Bi1 Sb1 Sn1 Te4, nanosheet, +2% in-plane uniaxial strain perpendicular to the shortest lattice vector / HSE06@PBE / E_vac − E_VBM 5.24 eV
orthorhombic Co6 Ru1 (No. 63) / GGA-PBEsol / average volume per atom 11.4 A^3/atom
In2B4N3P3 (Amm2), at 2 GPa / PBE+D3(BJ) / unit cell dimension a 6.369 angstrom / length of lattice vector b 3.171 angstrom / cell length c 17.07 angstrom / density ρ 3.928 g cm⁻³ / mean nearest-neighbour distance 1.692 angstrom / shortest In nearest-neighbour distance 1.975 angstrom
beta′-AgZn (No. 221) / CHGNet 0.3.0 (machine-learned potential) / average volume per atom 16.1 A^3/atom; vs measured: volume = 15.72 Å³/atom (diffraction)
NbVMoO8 (Cm), +2% uniaxial strain along [001], other dimensions held / r²SCAN / theoretical minimum direct energy gap 1.914 eV
hexagonal B1 N2 Sc1 (No. 187) / PET-OMat-S (machine-learned potential) (remark: doubtful: it includes the strain energy of another functional's geometry) / formation energy 0.09 eV atom⁻¹
simple cubic Sb, under 8 GPa pressure / r2SCAN+D3(BJ) / average volume per atom 25.9 A^3/atom; vs measured: Sb (Pm-3m) at ambient pressure: volume = 31.55 Å³/atom (diffraction)
tetragonal Al2 Fe1 La3 O9 (No. 123), -2% [001] uniaxial strain / GGA-PBEsol / average lateral strain 0.525 %
orthorhombic As1 Cu1 K2 (No. 63), under 3 GPa pressure / optB88-vdW (remark: doubtful) / mh* (harmonic average over directions) 2.833 m0
tetragonal ordered Sc₀.₆In₀.₄N (No. 139), biaxially strained by +1.5% in the (001) plane / r2SCAN+D3(BJ) / total energy per atom referenced to zero strain 6.101 meV atom⁻¹ / avg. in-plane stress (+ = tension) 5.334 GPa
h-BN (P63/mmc), +3% biaxial strain in the (0001) plane, other dimensions held / LDA / total energy per atom referenced to zero strain 51.44 meV atom⁻¹ / avg. in-plane stress (+ = tension) 29.54 GPa
In5GaP6 (P3m1), +1.5% uniaxial strain along [0001], other dimensions held / GGA-PBE / theoretical minimum direct energy gap 0.475 eV
orthorhombic Br3 I3 Rb2 Sn1 (No. 42) / LDA / theoretical band gap 0.00 eV
BiSbSeTe2, sheet, +1.5% biaxial strain in its plane / r2SCAN+D3(BJ) / total energy per atom referenced to zero strain 3.202 meV atom⁻¹ / mean in-plane 2D stress (positive = tensile) 1.201 N/m
tetragonal Eu1 Nb2 O6 (No. 123), +2% [001] uniaxial strain / GGA-PBEsol / unit cell dimension a 3.896 angstrom / cell length c 8.083 angstrom / density ρ 5.870 g cm⁻³ / mean nearest-neighbour distance 2.050 angstrom / shortest Nb nearest-neighbour distance 1.929 angstrom / maximum first-shell bond length around niobium 2.112 angstrom
hexagonal Te1 Zn1 (No. 180) / LDA / average volume per atom 24.1 A^3/atom; vs measured: Te1 Zn1 (F-43m): volume = 28.22 Å³/atom (diffraction)
monoclinic ordered Zr₀.₂₅Ti₀.₇₅Si (No. 6) / r²SCAN / average volume per atom 15.5 A^3/atom
tetragonal C1 O4 Si1 (No. 109), +2.4% [110] uniaxial strain / GGA-PBEsol / conduction-band effective mass 0.48 m0
tetragonal Cd1 O4 V1 Zn1 (No. 95) / PBE+U / formation energy -1.93 eV atom⁻¹
triclinic ordered ZrBr₂.₅Cl₁.₅ (No. 1), biaxially strained by -1.2% in the (010) plane / PBE+D3(BJ) / theoretical band gap 2.76 eV
CsPtNiF5 (Imma) / r²SCAN / theoretical lowest unoccupied minus highest occupied band energy on the Brillouin-zone sampling grid (can exceed the band gap, 0 if smaller than 0.1 eV) 1.19 eV
cubic Hf1 O6 Pb2 Ti1 (No. 225) / SevenNet-0 (machine-learned potential) (remark: without LO-TO splitting) / highest phonon wavenumber at q = 0 (without LO–TO splitting) 797 cm-1
OsAl2 (I4/mmm), -0.8% biaxial strain in the (001) plane / GGA-PBEsol / total energy per atom referenced to zero strain 2.187 meV atom⁻¹ / avg. in-plane stress (+ = tension) -3.216 GPa
monoclinic C4 Nb1 Ta2 Ti1 (No. 12), +2% [100] uniaxial strain / PET-MAD-S 1.6 (machine-learned potential) / total energy per atom referenced to zero strain 4.428 meV atom⁻¹ / longitudinal stress in uniaxial tension (+) or compression (−) 6.573 GPa